Calculated properties

* MoN4V3 (space group P-6m2): r2SCAN phonon-limited resistivity at room temperature along the most conductive direction (r2SCAN) 8.74 micro-ohm cm, resistivity ratio of the least conductive to the most conductive direction at the r2SCAN level 1.37, phonon-limited electrical resistivity at 77 K from the Ziman formula 0.28 micro-ohm cm, phonon-limited (1/ρ)(dρ/dT) at room temperature from r2SCAN 0.518 % per K, τ_Drude (300 K, r2SCAN) 37.1 fs, r2SCAN plasma frequency 3.51 eV
* AgCuP2S2(10-11) (space group P3_1): r2SCAN (remark: may be polar) surface formation energy 0.52 J m⁻²
* N2NiO6 (space group Pa-3): r2SCAN+U volume per atom 11.3 Å³ per atom [experiment: volume 10.85 Å³/atom (diffraction)]
* c-BN, temperature: 300: Boltzmann equation in PET-MAD, on a structure that the potential relaxed and DFT didn't mean LTC at room temperature (phonon Boltzmann equation, machine-learned force field) 845.27 W/mK, largest eigenvalue of the κ_l tensor at room temperature (MLIP + BTE) 845.27 W/mK, MLIP-BTE phonon thermal conductivity at room temperature, minimised over all directions 845.27 W/mK, κ_L anisotropy (max/min) at room temperature from the phonon BTE with an ML potential 1.00, κ_L,avg (300 K, isotopically pure, BTE, MLIP) 1683.89 W/mK, average phonon linewidth-to-frequency ratio at room temperature from the Boltzmann transport equation with a machine-learned interatomic potential 0.04 % [experiment: thermal conductivity 7.4 W/(cm K) (zinc blende, 300 K, highest experimentally achieved)]
* Al3GeMn2 (space group C2), nonmagnetic calculation: r2SCAN volume per atom 12.9 Å³ per atom
* Ca9Pd (space group P-3m1): r2SCAN heat of formation -0.13 eV/atom
* CdMg2O3 (space group P-3m1): r2SCAN volume per atom 10.5 Å³ per atom
* Cs6ZnTl6Sn6 (space group R-3), (10-11) surface: PBEsol ionization potential (IP) 2.16 eV
* Fe2Ir3Sn (space group Cmmm): r2SCAN theoretical density 15.31 g/cc, energy above the convex hull of competing phases 87 meV atom⁻¹, atomisation energy per atom 5.79 eV/atom, density of states at the Fermi level 0.42 per eV per atom
* KO3Pt2 (space group R-3m): optB86b-vdW magnetic moment 0.00 μB/atom
* ThCr2Si2-type BaPd2As2 (space group I4/mmm): r2SCAN heat of formation -0.83 eV/atom
* LaNaSn (space group F-43m): r2SCAN computed lowest direct bandgap 0.72 eV
* BiCoTh(1 0 0) (space group F-43m), nonmagnetic calculation: r2SCAN work function Φ 3.37 eV
* Be2GeS4 (space group I-42m): DD-r2SCANH with spin-orbit coupling offset of the lowest direct gap above the band gap computed with DD-r²SCANH 0.78 eV
* Li2Rh (space group P6/mmm), spin-orbit: if heavy: phonons alone in r2SCAN, at 300 K r2SCAN electron-phonon resistivity at room temperature, SOC-corrected where applicable 4.47 micro-ohm cm, electron MFP at room temperature (r²SCAN, incl. SOC correction if any) 26.9 nm
* Mg2O3V (space group Fddd): r2SCAN+U theoretical density 4.28 g/cc, energy above the convex hull of competing phases 0 meV atom⁻¹
* CrF3 (space group Cmcm): r2SCAN+U shear modulus 44 GPa, modulus of elasticity 100 GPa
* AgBa8P5 (space group P222_1): r2SCAN+rVV10 magnetic moment 0.00 μB/atom
* Al6O12Te (space group R-3), temperature: 300, mass of: Te, mass: 54.0: Boltzmann equation in r2SCAN, with Te's mass set to 54 κ_l,avg (300 K, BTE, r2SCAN, mass of one element modified) 26.52 W/mK, phonon thermal conductivity κ_ph in the highest-κ direction at room temperature, from the Boltzmann equation with r2SCAN and a modified mass for one element 28.90 W/mK, smallest principal component of the lattice thermal conductivity tensor at room temperature from the Boltzmann transport equation with r²SCAN and a modified mass for one element 25.33 W/mK, r2SCAN-BTE phonon thermal conductivity anisotropy factor (highest/lowest direction) at room temperature after changing the atomic mass of one element 1.14, mean phonon thermal conductivity of the isotopically pure crystal at room temperature from the Boltzmann transport equation in r2SCAN, with the mass of one element altered 26.61 W/mK, mean relative phonon linewidth at room temperature (BTE, r2SCAN, one element's mass changed) 0.66 %
* Ca2Th4P5 (space group P-3m1), (0001) surface: PET-MAD, on structures that it relaxed and DFT didn't (remark: on (0001), with the saddle 0.63 eV below the gas) activation energy for dissociative chemisorption of H2O(g) (ML potential energies and geometries) 0.00 eV
* Ca3LiMg5P5S (space group P3m1), gap: G0W0, wavelength: 589, thickness: 500: r2SCAN with independent particles and G0W0's gap variation of the optical absorption onset with polarisation 0.06 eV, α(589 nm) 0.00 per μm, theoretical maximum solar cell efficiency for a film 500 nm thick 0.3 %, electronic contribution to the relative permittivity at the independent-particle level 5.90
* AgGeScSe3 (space group R3m): r2SCAN heat of formation -0.89 eV/atom
* PtSSi (space group P2_13): r2SCAN+rVV10 theoretical density 8.72 g/cc, energy above the convex hull of competing phases 36 meV atom⁻¹, atomisation energy per atom 5.47 eV/atom
* NbW3 (space group Pm-3n): r2SCAN current spin polarisation (positive for majority spin) 0.00 %, lowest plasma frequency ω_p along any direction 4.17 eV, highest Drude plasma frequency along any direction 4.17 eV, resistivity × mean free path (ρλ) 11.9 10⁻¹⁶ Ω m², best-axis ρλ product 11.9 10⁻¹⁶ Ω m², highest ρλ among the transport axes 11.9 10⁻¹⁶ Ω m²